Computed values

* tungsten aluminum oxide WAlO$_{4}$ (Cm, #8): r2SCAN formation energy -2.6 eV atom⁻¹
* V$_{2}$Ir$_{5}$Mn intermetallic (Amm2, #38), in the Ta$_{2}$Ir$_{5}$Mn lattice: BEEF-vdW net magnetic moment μ 0.3 μB/atom
* zirconium cobalt palladium silicide Zr$_{2}$CoPdSi$_{2}$ (C2/m, #12): r2SCAN formation energy -0.8 eV atom⁻¹
* AsSe (P2$_{1}$/c, #14), under uniaxial strain of -2% in the [010] direction: rev-vdW-DF2 V/N 26 Å^3/atom; vs experimental value: unstrained AsSe (P21/c): volume = 26.61 Å³/atom (diffraction)
* La4CoNi3O10 (P-1): HSE06 maximum spin magnetic moment on a single atom 1.709 μB
* SnPbSSe (Pm): rev-vdW-DF2 orientationally averaged effective hole mass (harmonic average) 0.390 m₀
* TlHCl$_{2}$ (P2$_{1}$/m, #11): rev-vdW-DF2 lowest optical phonon frequency at Γ (imaginary shown as negative) 20.79 1/cm
* SnH$_{7}$N$_{3}$O$_{3}$ (P2$_{1}$/c, #14): LDA V/N 10 Å^3/atom
* Pd$_{4}$In$_{3}$Sn$_{3}$ intermetallic (P2/c, #13): PET-OMat-S (machine-learned potential) (remark: without LO-TO splitting) highest-frequency Γ mode without LO–TO splitting 171 1/cm
* Pb$_{3}$BeSSe$_{3}$ (Cm, #8): PBEsol V/N 26 Å^3/atom
* TaCo$_{2}$Ni intermetallic (I$\bar{4}$m2, #119): r2SCAN N(E) within ~0.2 eV of E$_{F}$ 0.500 states/eV per atom, ⟨v$_{F}$⟩ 3.765 10⁵ m/s, electron spin polarization in an energy window around E$_{F}$ -33.83 %, maximum spin magnetic moment on a single atom 1.409 μB
* Zr2N2Te (P-3m1): r2SCAN V/N 17 Å^3/atom
* Ir2HgGa (P42/mmc): AM05 (remark: doubtful: it includes the strain energy of another functional's geometry) formation energy 0.1 eV atom⁻¹
* sodium gallium sulfide NaGaS$_{2}$ (I$\bar{4}$2d, #122): PET-OMAD-S (machine-learned potential) C44 20.43 GPa, polycrystalline Poisson's ratio ν (Hill average) 0.322, aggregate compressional wave velocity V$_{P}$ 4.291 km s⁻¹, S-wave velocity of the polycrystalline material 2.197 km s⁻¹, Debye temperature (elastic) 259.2 K
* BaMgAgGa intermetallic (R3m, #160): LAK N(E) within ~0.2 eV of E$_{F}$ 0.591 states/eV per atom, ⟨v$_{F}$⟩ 3.720 10⁵ m/s
* ZrNiGa intermetallic (P6$_{3}$/mmc, #194): PET-OMat-S (machine-learned potential) formation energy -0.6 eV atom⁻¹